Computed values

Q: What does r2SCAN+D3(BJ) give for Ca substituting for Nb in 2H-NbS2 (P63/mmc) (1 in 8)?
A: The lattice parameter along the a axis is 3.399 Å, the c is 11.80 Å, the mean distance between the dopant and its 6 nearest neighbours is 2.651 Å and the relative change in volume per atom is 2.864 %.

Task: estimate the r2SCAN result for a Br_Te center in tetragonal Cd5S4Te (I-4m2) (1-in-5 replacement).
Answer: lattice parameter along the a axis 4.247 Å, c 30.20 Å, mean distance between the dopant and its 4 nearest neighbours 2.877 Å and relative change in volume per atom 0.298 %

Task: estimate the r2SCAN result for Sb substituting for Si (site 4 of 7) in Si7C3 (Cm) (1 in 21).
Answer: lattice parameter along the a axis 11.25 Å, unit-cell parameter b 3.426 Å, c 8.547 Å, mean distance between the dopant and its 2 nearest neighbours 2.359 Å and relative change in volume per atom 3.240 %

Q: What does r2SCAN give for a Nb_Ti center in tetragonal TiWPt2Si4 (P4/mmm) (1-in-4 replacement)?
A: The lattice parameter along the a axis is 4.143 Å, the c is 6.543 Å, the mean distance between the dopant and its 14 nearest neighbours is 2.859 Å and the relative change in volume per atom is 0.407 %.

Q: What does r2SCAN give for α-PbBiVO5?
A: The lattice parameter along the a axis is 5.776 Å, the unit-cell parameter b is 7.151 Å and the c is 7.211 Å.
As measured, it has a = 5.609, b = 7.111, c = 7.298 Å (298 K, X-ray and neutron diffraction, on the paper's own axes).

Q: What does r2SCAN give for a Mn_Fe center (site 1 of 4) in tetragonal Fe4Co4PtNi (P4mm) (1-in-16 replacement)?
A: The lattice parameter along the a axis is 2.847 Å, the c is 14.52 Å, the mean distance between the dopant and its 8 nearest neighbours is 2.484 Å and the relative change in volume per atom is 0.236 %.

Q: What does r2SCAN give for tetragonal Pd5SnGe (P4/mmm)?
A: The lattice parameter along the a axis is 4.015 Å and the c is 6.989 Å.

Q: What does r2SCAN give for orthorhombic NbRhAs2 (Pnma)?
A: The lattice parameter along the a axis is 5.707 Å, the unit-cell parameter b is 3.556 Å, the c is 12.86 Å, the calculated density is 8.798 g/cm3, the nearest-neighbor distance averaged over all atoms is 2.490 Å and the shortest interatomic contact is 2.436 Å.